{"compound": "barium tin sulfide BaSnS3", "space_group": "Pnma", "method": "r²SCAN+rVV10", "formation energy [eV per atom]": -1.37}
{"compound": "Cu3PTe4", "space_group": "Pmn2_1", "method": "r²SCAN+rVV10", "formation energy [eV per atom]": -0.01}
{"compound": "Cd5TeS4", "space_group": "I-4", "method": "HSE06+D3", "formation energy [eV per atom]": -0.67}
{"compound": "Ba(IO3)2", "space_group": "C2/c", "method": "r2SCAN", "formation energy [eV per atom]": -1.14, "lab value": "formation enthalpy = -1027 kJ/mol, or -1.183 eV/atom (compiled standard thermochemical table)"}